VInPF6 (P3)
functional: DFT-r2SCAN
total magnetic moment per atom: 0.33 μB/atom

AsGa4In2NP4 (P1)
functional: DFT-HSE06
formation energy from the elements: -0.35 eV/atom

Pt2YZn (I4/mmm)
functional: DFT-r2SCAN
ρλ figure of merit for basal-plane transport: 27.26 10⁻¹⁶ Ω m²
ρ × λ parallel to the c axis: 7.037 10⁻¹⁶ Ω m²

H2InS2Tl (P-1)
functional: r2SCAN+D3(BJ)
calculated band gap Eg: 1.55 eV

Al2Co3V (P4/mmm)
functional: DFT-HSE06
total magnetic moment per atom: 0.45 μB/atom

GeLi2PbS4 (I-42m)
functional: DFT (LDA)
volume: 19.6 Å^3/atom

Al2NbRhRu2 (P4mm)
functional: DFT-PBEsol
formation energy from the elements: -0.65 eV/atom

CuKTe (P63/mmc)
functional: PET-OMAD-S (machine-learned potential)
volume: 28.0 Å^3/atom
experimental value: volume 28.57 Å³/atom (diffraction)

C3MoSi2 (I-4m2)
functional: DFT-r2SCAN
calculated band gap Eg: 0.00 eV

AsLaPt (Cmcm)
functional: MS0
calculated band gap Eg: 0.00 eV

In3AsSb2 (P-4m2)
functional: DFT-r2SCAN
formation energy from the elements: -0.27 eV/atom

stannite Cu2S4SnZn
functional: PET-OMAD-S (machine-learned potential)
volume: 19.4 Å^3/atom
experimental value: Cu2S4SnZn (I-4): volume 20.02 Å³/atom (293 K, diffraction)

BaCaAuBi (F-43m)
functional: DFT-PBEsol
remark: without LO-TO splitting
top zone-centre optical mode: 130 cm-1

ordered Hf0.5Zr0.5Ag (P4mm)
functional: MACE-MPA-0 (machine-learned potential)
remark: doubtful: it relaxed to a cell whose proportions differ from the given one's by over 8%
softest optical mode frequency at q = 0 (negative if unstable): 109.5 cm-1

Ag2LiMg4 (R-3m)
functional: SevenNet-0 (machine-learned potential)
softest optical mode frequency at q = 0 (negative if unstable): 52.24 cm-1

LiTi2 (I4/mmm)
functional: DFT-r2SCAN
formation energy from the elements: 0.15 eV/atom

Al5N2P3 (R3m)
functional: DFT-r2SCAN
remark: without LO-TO splitting
top zone-centre optical mode: 750 cm-1

Fe3GaPb2 (P6/mmm)
functional: HSE12
volume: 20.0 Å^3/atom

Ba3HfO9Ti2 (P-3m1)
functional: DFT-r2SCAN
CBM effective mass: 0.70 m_e

K2SeS (P63mc), +3% biaxial strain in the (0001) plane
functional: DFT-r2SCAN
volume: 33.2 Å^3/atom

2H-S2V (P63/mmc)
functional: r2SCAN+D3(BJ)
softest optical mode frequency at q = 0 (negative if unstable): 32.89 cm-1

GeMg3Se4 (I-42m)
functional: rMS-RPBEl
formation energy from the elements: -0.89 eV/atom

CaIr2Ti2 (I4/mmm)
functional: SevenNet-l3i5 (machine-learned potential)
GH: 20.93 GPa
VRH Young's modulus: 59.36 GPa
elastic constant C11: 137.2 GPa
elastic constant C12: 99.11 GPa
elastic constant C13: 118.4 GPa
elastic constant C33: 166.2 GPa

CoGeMg (P4/nmm), +0.75% isotropic strain within the (001) plane
functional: optPBE-vdW
volume: 15.7 Å^3/atom

ZnZr2 (P63/mmc)
functional: vdW-DF-cx
formation energy from the elements: -0.15 eV/atom

BrGaS (C2/m), with the lattice vectors of AlSBr
functional: DD-PBE0
calculated Eg^dir: 4.360 eV

Ca2In4NiPt (Amm2)
functional: DFT-HSE06
formation energy from the elements: -0.61 eV/atom

Ti4P5 (I4/m)
functional: DFT (LDA)
formation energy from the elements: -1.02 eV/atom

CaF6Mn (R-3), +1% isotropic strain within the (0001) plane
functional: DFT-HSE06
volume: 15.9 Å^3/atom

Ag7Ir (Fm-3m)
functional: rMS-RPBEl
calculated band gap Eg: 0.00 eV

AlN (F-43m), +3.6% shear strain between [001] and [110]
functional: DFT-r2SCAN
strain energy per atom: 8.287 meV per atom
σ_shear: 7.069 GPa

ordered Si0.5Ge0.5 (Pnnm)
functional: PET-OMat-S (machine-learned potential)
formation energy from the elements: 0.02 eV/atom